Q: What does r²SCAN give for ordered Na$_{0.5}$Li$_{0.5}$TaO$_{3}$ (R32) (uniaxially strained by +4.5% along [1$\bar{1}$00])?
A: The computed direct band gap is 3.409 eV.

Task: estimate the MACE-MPA-0 (machine-learned potential) result for GeZr$_{3}$O$_{8}$ (Amm2).
Answer: cell volume per atom 11.5 Å^3/atom
In experiments on GeZr3O8 (I-42m), the volume is 10.91 Å³/atom (diffraction).

Task: estimate the LDA result for SnGe (P63/mmc) (remark: doubtful: it includes the strain energy of another functional's geometry).
Answer: energy difference ΔE with respect to the R$\bar{3}$m phase 47.50 meV atom⁻¹

Q: What does GFN1-xTB (tight binding) give for the ruthenium iridium oxide Ru$_{3}$IrO$_{8}$ (C2/m) (remark: without LO-TO splitting)?
A: The highest phonon wavenumber at q = 0 (without LO–TO splitting) is 557 cm^-1.